First-principles data

formula	symmetry	system	functional	remark	result	experiment
PbGeI4	C2/m	-	PBE	-	electron effective mass 0.47 electron masses	-
Ba3Cd2Sb4	C2/m	+2% uniaxial strain along [010]	PBE	-	volume 36.3 Å³ per atom	unstrained Ba3Cd2Sb4 (C2/m): volume 34.31 Å³/atom (120 K, diffraction)
B3NPAs	Cm	-	MACE-MPA-0 (machine-learned potential)	-	formation energy -0.08 eV per atom	-
MgGeO2	P4/nmm	-	PBE	doubtful: it includes the strain energy of another functional's geometry	formation energy -1.66 eV per atom	-
CdSiN2	P-6m2	on the lattice of ZnSiN2	PBEsol	-	density of states within about 0.2 eV of the Fermi level 0.421 states/eV per atom; mean Fermi velocity 4.117 10⁵ m/s	-
CdZnS2	P-4m2	+1% uniaxial strain along [110]	LDA	-	static dielectric constant 9.4	-
InGa3Se4	Cm	-1.6% biaxial strain in the (100) plane	optB88-vdW	-	hole mass (harmonic mean over directions) 0.252 m_e	-
Cd4MnSe5	R3m	at 2 GPa	MACE-MPA-0 (machine-learned potential)	-	volume 28.1 Å³ per atom	-
PbGeC2	P-4m2	+2% uniaxial strain along [110], other dimensions held	PET-OMat-S (machine-learned potential)	-	lowest optical phonon at the zone centre (negative if imaginary) 131.2 cm⁻¹	-
Ge3Si	P3m1	+2.4% biaxial strain in the (0001) plane	PBEsol	without LO-TO splitting	highest zone-center phonon 374 cm⁻¹	-
AlB3N3As	P3m1	at 1 GPa	GFN1-xTB (tight binding)	-	volume 10.9 Å³ per atom	-
CdZrCSe	P3m1	-	PBE	without LO-TO splitting	highest zone-center phonon 732 cm⁻¹	-